Simulation summary

Formula, Symmetry, Case, experiment, Method, Result
moganite (SiO2), -, (010) plane strained biaxially by +1.6%, "unstrained SiO2 (P42/mnm): optical gap 8.75 eV (single crystal, 290 K, optical absorption threshold)", HSE06 hybrid DFT, calculated smallest direct gap 7.853 eV
orthorhombic Cd2MgSe3, Immm, lattice fixed to that of Ca2MgSe3, -, HSE06 hybrid DFT, calculated smallest direct gap 0.801 eV
orthorhombic In4GeO4, Cmc2_1, -, -, TASK, calculated smallest direct gap 1.989 eV
tetragonal CS2, P4_2/mnm, -, -, r2SCAN+D3(BJ), calculated smallest direct gap 3.167 eV
rhombohedral C4Si, R3m, "+2.4% strain along the [0001] axis, no transverse cell relaxation", -, HSE06 hybrid DFT, calculated smallest direct gap 4.180 eV
chalcopyrite LiGaSe2, -, -, "band gap 3.4 eV (powder, optical band gap)", r2SCAN meta-GGA, calculated smallest direct gap 2.704 eV
Pb3O4, P42/mbc, -2.4% uniaxial strain along [110], -, GW (G₀W₀@r2SCAN), calculated smallest direct gap 2.277 eV
SnGe2SiO8, Cmmm, -0.8% uniaxial strain along [010], -, DFT-LDA, calculated smallest direct gap 1.849 eV
rhombohedral Cs3SbF6, R3, -, -, RS-DDH, calculated smallest direct gap 7.667 eV
orthorhombic SiS2, Ibam, +1% uniaxial strain along [001], -, HSE06+D3, calculated smallest direct gap 4.507 eV; E_strain 1.031 meV per atom; uniaxial normal stress (compression negative) 1.308 GPa
C6H5NO3, P21/m, -, -, r2SCAN+D3(BJ), calculated smallest direct gap 3.026 eV
In7GaSe4S4, P3m1, -, -, B1WC, calculated smallest direct gap 1.324 eV
C28H22O2S4, P21/c, at 3 GPa, -, optB88-vdW, calculated smallest direct gap 1.242 eV
Ba2Zn2PBiO, Cm, -, -, HSE06 hybrid DFT, calculated smallest direct gap 0.802 eV; reciprocal of the direction-averaged inverse hole effective mass 0.224 m₀
beta-NaFeO2-type MgSiN2, -, -, "MgSiN2 (Pna21): smallest direct gap 6.35 eV (film, optical transmittance)", HSE06 hybrid DFT, calculated smallest direct gap 6.044 eV; reciprocal of the direction-averaged inverse hole effective mass 1.324 m₀
monoclinic C2H8N4O3, P2_1/c, external pressure of 1 GPa, -, rVV10, calculated smallest direct gap 5.026 eV
triclinic ordered Ga0.75Al0.25P0.5Sb0.25As0.25, P1, -, -, HSE06 hybrid DFT, calculated smallest direct gap 1.044 eV
GeCl3F3Si, C2/m, -, -, LC-ωPBE, calculated smallest direct gap 11.97 eV
CuBa2Fe2N3, C2/c, -, -, HSE06 hybrid DFT, calculated smallest direct gap 1.861 eV; largest local magnetic moment (spin contribution) 3.226 μ_B
trirutile-type Li2TiF6, -, "(100) biaxial strain, ε∥ = +2.4%, ε⊥ = 0", -, HSE06 hybrid DFT, calculated smallest direct gap 6.680 eV
rhombohedral In2S3, R-3m, -, "In2S3 (β, tetragonal, spinel type, I41/amd): smallest direct gap 2.03 eV", DFT-LDA, calculated smallest direct gap 0.786 eV
trigonal Cd3Pb3S2Se4, P3m1, -, -, M11, calculated smallest direct gap 6.255 eV
PbHgSSe, P3m1, -, -, HSEsol, calculated smallest direct gap 1.271 eV
monoclinic Bi3SbO2S4, Cm, external pressure of 4.5 GPa, -, HSE06 hybrid DFT, calculated smallest direct gap 1.720 eV